Computed values

Crystal; Space group; System; Theory; Result; expt.
CoCO3; R-3c; -; HSE06; "elastic tensor component C33 156 GPa; elastic tensor component C44 51.1 GPa; elastic tensor component C66 75.3 GPa"; -
lakargiite (CaO3Zr); -; -; HSE06; "aggregate shear modulus 95.6 GPa; orientation-averaged Young's modulus 240 GPa; Poisson's ratio of a randomly oriented polycrystal 0.256; elastic tensor component C11 312 GPa; elastic tensor component C12 90.7 GPa; elastic tensor component C13 117 GPa"; Young's modulus 180 GPa (ceramic)
rock-salt LaTe; -; -; revPBE; formation enthalpy -1.6 eV/atom; formation enthalpy -279.2 kJ/mol (298 K, Knudsen effusion mass spectrometry)
cubic Cu3N; Pm-3m, No. 221; -; BEEF-vdW; formation enthalpy 0.3 eV/atom; formation enthalpy 75 kJ/mol (298 K)
orthorhombic La3LuSe6; Pnnm, No. 58; -; B3LYP; atomic volume 29 Å³ per atom; volume 26.68 Å³/atom (193 K, diffraction)
L21 GeRu2V; -; -; r²SCAN+rVV10; lattice constant a 5.967 Å; -
MgO; Fm-3m; -; rVV10; atomic volume 10 Å³ per atom; volume 9.31 Å³/atom (296 K, diffraction)
cubic In3La; Pm-3m, No. 221; -; vdW-DF2; "longitudinal sound velocity 3.05 km/s; transverse sound velocity 1.64 km/s; Debye temperature θ_D 174 K"; Debye temperature 170 K (AuCu3 type, calorimetric, specific heat)
orthorhombic O21Pb4Se6V2; Fdd2, No. 43; -; r²SCAN, corrected for spin-orbit coupling; calculated direct gap E_g^dir 2.53 eV; -
AlSb; -; cell and ions relaxed in r2SCAN+rVV10; evGW0; calculated energy band gap 2.0 eV; band gap 1.58 eV (zincblende, 300 K)
Al2Co3O12Si3 garnet; -; -; HSE06; "elastic tensor component C33 306 GPa; elastic tensor component C44 87.8 GPa; elastic tensor component C66 87.8 GPa"; -
cubic NiSbTi; F-43m, No. 216; -; BEEF-vdW; atomic volume 18 Å³ per atom; volume 16.87 Å³/atom (diffraction)